Simulation summary

At the PBE+D3(BJ) level, ZrMoS4 [P-6m2] (remark: without LO-TO splitting) shows a highest Γ-point phonon frequency of 426 cm⁻¹. According to PET-MAD-S 1.6 (machine-learned potential), Tl2Te5 [I4/m, No. 87] (remark: without LO-TO splitting) has a highest Γ-point phonon frequency of 157 cm⁻¹. At the SevenNet-0 (machine-learned potential) level, Zr3VC4 [Pm-3m] (remark: without LO-TO splitting) shows a highest Γ-point phonon frequency of 619 cm⁻¹. At the PBE+D3(BJ) level, ordered AlSe0.5S0.5 [P-6m2, No. 187] (pressurized to 4 GPa) (remark: without LO-TO splitting) shows a highest Γ-point phonon frequency of 508 cm⁻¹. At the DFT-PBEsol level, ordered ZnS0.75Se0.25 [P3m1, No. 156] (biaxial ε_∥ = +0.5%, (11-20) plane) (remark: without LO-TO splitting) shows a highest Γ-point phonon frequency of 331 cm⁻¹. At the DFT-PBEsol level, zincblende gallium bismuthide (remark: without LO-TO splitting) shows a highest Γ-point phonon frequency of 180 cm⁻¹. At the PET-OMat-S (machine-learned potential) level, CoCuIn3 [P3m1, No. 156] (remark: without LO-TO splitting) shows a highest Γ-point phonon frequency of 199 cm⁻¹. According to PET-OMat-S (machine-learned potential), CdMgSSe [R3m, No. 160] (remark: without LO-TO splitting) has a highest Γ-point phonon frequency of 289 cm⁻¹. At the SevenNet-l3i5 (machine-learned potential) level, Hf4GeAlC2 [P-6m2, No. 187] (remark: without LO-TO splitting) shows a highest Γ-point phonon frequency of 511 cm⁻¹. According to DFT-PBEsol, TiCoBi [F-43m, No. 216] (in the unit cell of ZrCoBi) (remark: without LO-TO splitting) has a highest Γ-point phonon frequency of 199 cm⁻¹. At the MACE-MPA-0 (machine-learned potential) level, LaB12Pb [P4/mmm, No. 123] (remark: without LO-TO splitting) shows a highest Γ-point phonon frequency of 1191 cm⁻¹. At the DFT-PBEsol level, orthorhombic Ca2Si [Pnma] (-2% uniaxial strain along [010]) (remark: without LO-TO splitting) shows a highest Γ-point phonon frequency of 266 cm⁻¹. At the PET-OMat-S (machine-learned potential) level, ordered HgSe0.5Te0.5 [P3m1, No. 156] (in the unit cell of Cd2SeTe) (remark: without LO-TO splitting) shows a highest Γ-point phonon frequency of 154 cm⁻¹. According to PBE+D3(BJ), Ga4TeSe2S [P3m1, No. 156] (remark: without LO-TO splitting) has a highest Γ-point phonon frequency of 310 cm⁻¹. According to DFT-PBEsol, PbLa3As3S [P-6m2, No. 187] (remark: without LO-TO splitting) has a highest Γ-point phonon frequency of 284 cm⁻¹. According to GFN1-xTB (tight binding), Pb7SSe3Te3 [Cm] (remark: without LO-TO splitting) has a highest Γ-point phonon frequency of 240 cm⁻¹. At the CHGNet 0.3.0 (machine-learned potential) level, ZrN [P63/mmc] (-1% biaxial strain in the (0001) plane) (remark: without LO-TO splitting) shows a highest Γ-point phonon frequency of 471 cm⁻¹. At the DFT-PBEsol level, MgHfSi [P63/mmc, No. 194] (remark: without LO-TO splitting) shows a highest Γ-point phonon frequency of 401 cm⁻¹. At the MACE-MPA-0 (machine-learned potential) level, MoTiCr2N4 [P2/m, No. 10] (remark: without LO-TO splitting) shows a highest Γ-point phonon frequency of 461 cm⁻¹. According to PET-OMat-S (machine-learned potential), ordered Hg0.375Zn0.625Se [P3m1, No. 156] (remark: without LO-TO splitting) has a highest Γ-point phonon frequency of 218 cm⁻¹. At the r2SCAN+rVV10 level, trigonal selenium [P3221, No. 154] (remark: without LO-TO splitting) shows a highest Γ-point phonon frequency of 230 cm⁻¹. In the lab, Se (P3221) shows a highest zone-centre phonon of 237 cm⁻¹ (Raman-active A1 mode). According to DFT-PBE, Zr4Co4BiSb3 [P-43m, No. 215] (remark: without LO-TO splitting) has a highest Γ-point phonon frequency of 250 cm⁻¹. According to SevenNet-0 (machine-learned potential), CdHf5 [P-62m] (remark: without LO-TO splitting) has a highest Γ-point phonon frequency of 102 cm⁻¹. According to PET-MAD-S 1.6 (machine-learned potential), TiMoSi2 [Pmmm, No. 47] (remark: without LO-TO splitting) has a highest Γ-point phonon frequency of 418 cm⁻¹. At the PET-OMat-S (machine-learned potential) level, V2ReRu [Fm-3m] (remark: without LO-TO splitting) shows a highest Γ-point phonon frequency of 243 cm⁻¹. According to PET-OMAD-S (machine-learned potential), In4NPAs2 [Pm, No. 6] (remark: without LO-TO splitting) has a highest Γ-point phonon frequency of 476 cm⁻¹. At the MACE-MPA-0 (machine-learned potential) level, Ag2TaNbO6 [R3] (remark: without LO-TO splitting) shows a highest Γ-point phonon frequency of 722 cm⁻¹. According to PET-MAD-S 1.6 (machine-learned potential), OsRuAl4 [C2/m, No. 12] (remark: without LO-TO splitting) has a highest Γ-point phonon frequency of 458 cm⁻¹. According to DFT (LDA), NiAs-type nickel(II) sulfide (+2% axial strain along [1-100] at fixed cross-section) (remark: without LO-TO splitting) has a highest Γ-point phonon frequency of 300 cm⁻¹. When unstrained NiS (R3m) is measured, the highest zone-centre phonon is 370 cm⁻¹ (Raman). At the PBE+D3(BJ) level, CaHBr [P4/nmm] (-1% biaxial strain in the (001) plane) (remark: without LO-TO splitting) shows a highest Γ-point phonon frequency of 1036 cm⁻¹. At the PET-OMat-S (machine-learned potential) level, CeLaFe4 [F-43m, No. 216] (remark: without LO-TO splitting) shows a highest Γ-point phonon frequency of 207 cm⁻¹. At the SevenNet-l3i5 (machine-learned potential) level, Cd2MgSSe2 [I-4m2] (remark: without LO-TO splitting) shows a highest Γ-point phonon frequency of 281 cm⁻¹.